First-principles data

NiAu₅ (P4/mmm) by r2SCAN+rVV10 => energy of formation 0.04 eV/atom
rock-salt GaN (Fm-3m), +1% uniaxial strain along [001] by r2SCAN0 => computed band gap 2.86 eV; vs expt.: unstrained GaN (hexagonal): band gap 3.4 eV (298 K, direct, approximate)
ordered TiIn₀.₅Al₀.₅ (I4̄m2) by PBEsol (remark: without LO-TO splitting) => top optical phonon 307 cm-1
MgBaS₂O₈ (R3̄) by r2SCAN => lowest optical phonon at the zone centre (negative if imaginary) 97.23 cm⁻¹, lattice thermal conductivity across the c axis at 300 K 3.127 W/(m K)
Al₅C₃N (P6₃mc) by PET-OMAD-S (machine-learned potential) => volume 11.3 Å³/atom; vs expt.: volume 11.22 Å³/atom (diffraction)
SnSi₆C (Pm), -0.75% biaxial strain in the (100) plane by r2SCAN (remark: without LO-TO splitting) => top optical phonon 736 cm-1
RuAl2 (Fm-3m) by r2SCAN+rVV10 => computed band gap 0.00 eV; vs expt.: RuAl2 (Fddd): band gap 0.3 eV (polycrystal, 95% dense, Arrhenius fit of resistivity above 500 K)
Rh2CuSi (Fm-3m) by rev-vdW-DF2 => density of states within about 0.2 eV of the Fermi level 0.413 states/eV per atom, mean Fermi velocity 5.005 10⁵ m/s
Al₂In₂N₃P (Cm), +1.5% uniaxial strain along [001] by HSE03 => computed smallest direct gap 0.301 eV, energy relative to the unstrained cell 1.840 meV/atom, uniaxial stress, positive in tension 2.706 GPa
SnRu₂Zr (Fm3̄m), +1% biaxial strain in the (001) plane by HISS => energy relative to the unstrained cell 4.615 meV/atom, mean in-plane stress, positive in tension 4.476 GPa
Ag2GeTe2S (Cmc21), at 3 GPa by B1WC => computed smallest direct gap 1.111 eV
Nb3Sb (Pm-3n) by PET-OMAD-S (machine-learned potential) => energy of formation -0.33 eV/atom
Pt₂W (I4/mmm), on the lattice of TaPt2 by r2SCAN => lowest optical phonon at the zone centre (negative if imaginary) 38.52 cm⁻¹
ZnLaSi (P6̄m2) by OFR2 => volume 22.0 Å³/atom
ordered AlSnSe₁.₅S₀.₅ (Fmm2) by revTPSS => computed band gap 0.00 eV
BaPt3Ga2 (P6/mmm) by PET-OMat-S (machine-learned potential) => energy of formation -0.79 eV/atom
BeHgZnSe3 (Imm2) by PBEsol => bulk modulus 64 GPa
Au6BSn2 (Fm-3m) by HSE12 => computed band gap 0.00 eV
ZnPtCa₂ (Amm2) by r2SCAN => volume 24.4 Å³/atom
ordered In₀.₂₅Ga₀.₂₅Al₀.₅N (I4̄2m), -2.4% biaxial strain in the (001) plane by GW (G₀W₀@r2SCAN) => computed smallest direct gap 3.391 eV
BaSb₂Al₂O₇ (R32), -1.2% uniaxial strain along [11-20] by PBEsol => energy relative to the unstrained cell 0.588 meV/atom, uniaxial stress, positive in tension -0.896 GPa
LiSrAs (P4/nmm) by PBEsol => elastic constant C13 28.47 GPa, elastic constant C33 56.87 GPa, elastic constant C44 32.18 GPa, Poisson's ratio (Hill average) 0.210, longitudinal speed of sound in a polycrystal 4.502 km/s, transverse speed of sound in a polycrystal 2.727 km/s
NbFeF₆ (Fm3̄m), +1% biaxial strain in the (001) plane, other dimensions held by LDA => density of states within about 0.2 eV of the Fermi level 0.568 states/eV per atom, spin polarisation near the Fermi level -99.99 %, largest spin moment on one atom 3.534 μB, energy relative to the unstrained cell 2.611 meV/atom, mean in-plane stress, positive in tension 2.679 GPa
Al₅As₃Bi₂ (R3m) by MACE-MPA-0 (machine-learned potential) => lowest optical phonon at the zone centre (negative if imaginary) 30.46 cm⁻¹